Simulation summary

compound & symmetry & system & functional & remark & result & experiment \\
\hline
Rb2InSbI6 & #146 & under 1 GPa & mBEEF & - & mean atomic volume 45 Å3/atom & - \\
γ-Ni2SiO4 & - & - & LMBJ & - & largest local magnetic moment (spin contribution) 1.798 μB & Ni2SiO4 (Pnma): ordered moment 2.08 μB (for Ni, the larger of two sites' moments, at 2 K, by neutron diffraction, on a powder) \\
In2Al2NAs3 & Amm2 & - & r2SCAN & - & lowest optical-branch frequency at the BZ center (negative for an imaginary mode) 43.45 1/cm & - \\
SrRu2S4O2 & #5 & +2% biaxial strain parallel to (001) & PBEsol & without LO-TO splitting & highest phonon wavenumber at q = 0 (without LO–TO splitting) 530 1/cm & - \\
Ga4AlN4As & #160 & - & PET-OMAD-S (machine-learned potential) & - & G_VRH 57.37 GPa; polycrystalline Young's modulus (Hill) 151.4 GPa; stiffness matrix element C11 219.5 GPa; stiffness matrix element C12 89.84 GPa; stiffness matrix element C13 95.76 GPa; stiffness matrix element C33 258.9 GPa & - \\
SrRu2P2 & #139 & - & SOGGA & - & N(E) within ~0.2 eV of E_F 0.326 states/eV per atom & - \\
hexagonal Li3P & #194 & under 12 GPa & PBEsol & - & mean atomic volume 12 Å3/atom & Li3P (P63/mmc) at ambient pressure: volume 14.63 Å³/atom (167 K, diffraction) \\
Sc4SiO8 & #12 & - & HSE06+BSE & - & binding energy of the lowest Q = 0 exciton 0.625 eV; spectral position of the lowest-energy bright exciton 4.817 eV; real part of the complex refractive index at 589 nm with excitonic effects 2.052 & - \\
CuHg2GaTe3S & #8 & +3.6% biaxial strain parallel to (001) & r2SCAN & - & lowest optical-branch frequency at the BZ center (negative for an imaginary mode) 31.41 1/cm & - \\
CaYPt2 & #123 & -0.75% [001] uniaxial strain & HSE06 & without LO-TO splitting & highest phonon wavenumber at q = 0 (without LO–TO splitting) 233 1/cm & - \\
Tl2ZrCl4IBr & #8 & +1.5% biaxial strain parallel to (001) & PBEsol & without LO-TO splitting & highest phonon wavenumber at q = 0 (without LO–TO splitting) 303 1/cm & - \\
TaSi3Ge4 & #160 & - & PET-OMAD-S (machine-learned potential) & - & mean atomic volume 22 Å3/atom & - \\
Pd2Fe7 & #162 & in the unit cell of Co2Fe7 & LAK & - & net magnetization 2.1 μB per atom & - \\
TaW2Mo & #6 & - & PET-OMAD-S (machine-learned potential) & - & lowest optical-branch frequency at the BZ center (negative for an imaginary mode) 134.3 1/cm & - \\
Zr6PtAg & #200 & - & TM & - & N(E) within ~0.2 eV of E_F 1.166 states/eV per atom & - \\
MoN2 & #187 & under 10 GPa & rVV10 & - & calculated band-gap energy 1.0 eV & - \\